PBE0@PBE run on WSTe (space group R3m) finished: computed electronic band gap = 1.52 eV
PBEsol run on Hf2La2O5Se2 (space group I4/mmm), at 4 GPa finished: electron band mass = 0.54 m_0
PBE+D3(BJ) run on theta-CuAl2 (space group I4/mcm), at 9 GPa finished: volume per atom = 13.3 Å³/atom; vs experiment: CuAl2 (I4/mcm) at ambient pressure: volume 14.96 Å³/atom (diffraction)
r2SCAN run on ordered In0.5Ga0.5O, sheet (remark: doubtful) finished: ionization potential = 6.57 eV